Calculated properties

## ordered FeTe0.75Se0.25 (P1)
r2SCAN+rVV10 results
energy above hull: 0.0 meV/atom
cohesive energy: 3.91 eV/atom
density: 5.94 g/cm³
formation energy with spin-orbit coupling: -0.170 eV/atom

## hafnium(IV) chloride (C2/c)
r2SCAN+rVV10 results
energy above hull: 0.0 meV/atom
cohesive energy: 4.55 eV/atom
density: 3.97 g/cm³
formation energy with spin-orbit coupling: -2.164 eV/atom
measured: HfCl4 (P2/c): cohesive energy 4.33 eV per atom (heats of formation), density 3.9 g/cm³, formation enthalpy -233.9 kcal/mol, or -2.029 eV/atom

## V2As (Cmce)
DFT (r2SCAN) results
nearest neighbours (V–As): 2.50 Å

## CaHI2 (C2/m)
r2SCAN+rVV10 results
electrons per atom (filled shells, H 1s): 1.0
band centre from the valence band top (filled shells, H 1s): -4.40 eV
electrons per atom (filled shells, I 5p): 5.7
band centre from the valence band top (filled shells, I 5p): -0.99 eV

## C20H20Br4I2N4 (P-1)
r2SCAN+rVV10 results
mean Bader basin volume (C): 9.8 Å³
mean Bader basin volume (H): 6.5 Å³
mean Bader basin volume (N): 12.6 Å³
mean Bader basin volume (I): 41.0 Å³
mean Bader basin volume (Br): 32.7 Å³

## Hf3PuCe2N6 (C2/m)
DFT (r2SCAN) results
states at the Fermi level per eV per atom of its element (Ce 5d): 0.54
states at the Fermi level per eV per atom of its element (Ce 4f): 1.43
states at the Fermi level per eV per atom of its element (Pu 6d): 0.49
states at the Fermi level per eV per atom of its element (Pu 5f): 1.37
states at the Fermi level per eV per atom of its element (Hf 5d): 0.22
states at the Fermi level per eV per atom of its element (N 2p): 0.059

## AcSbS (P4/nmm)
r2SCAN+rVV10 results
interband ε2 (0.5 eV): 0.37
interband ε2 (0.75 eV): 0.85
interband ε2 (1 eV): 14
interband ε2 (1.25 eV): 8.6
interband ε2 (1.5 eV): 4.2
interband ε2 (2 eV): 2.9

## Cd3ZnS4 (P-43m)
DFT (r2SCAN) results
shear modulus: 20.4 GPa
Young's modulus: 55.4 GPa
Poisson ratio: 0.36
density: 4.63 g/cm³
hydrostatic bulk modulus: 64.4 GPa
universal anisotropy index: 1.1

## ZrNiCuTe3 (C2/m)
DFT (r2SCAN) results
electrons per atom (filled shells, Te 5s): 1.8
band centre from the Fermi level (filled shells, Te 5s): -11.52 eV
electrons per atom (filled shells, Te 5p): 4.5
band centre from the Fermi level (filled shells, Te 5p): -3.15 eV

## Au6Cu6Ca (Immm)
DFT (r2SCAN) results
formation energy: -0.2 eV per atom

## Nb4AuP2S20 (C2/c)
r2SCAN+rVV10 results
electrons per atom (filled shells, Au 5d): 9.6
band centre from the Fermi level (filled shells, Au 5d): -3.03 eV
electrons per atom (filled shells, Nb 4d): 4.0
electrons per atom (filled shells, P 3p): 2.8
electrons per atom (filled shells, S 3p): 4.3
band centre from the Fermi level (filled shells, S 3p): -3.79 eV

## C10H6N2O4S (P-1)
r2SCAN+rVV10 results
volume: 10 Å³ per atom
measured: volume 11.03 Å³/atom (293 K, diffraction)

## SrGeF4 (P4/nmm)
r2SCAN + spin-orbit coupling results
r2SCAN gap with the coupling: 4.61 eV

## La2Cu7Ga3 (P2/m)
DFT (r2SCAN) results
elastic constant (C46): 4.4 GPa

## Ag3LaCa (Cmcm)
DFT (r2SCAN) results
elastic constant (C44): 15.7 GPa
elastic constant (C55): 19.8 GPa
elastic constant (C66): 13.3 GPa

## Cu2USi2 (I4/mmm)
DFT (r2SCAN) results
mean interband ε2 from 800 to 2500 nm: 35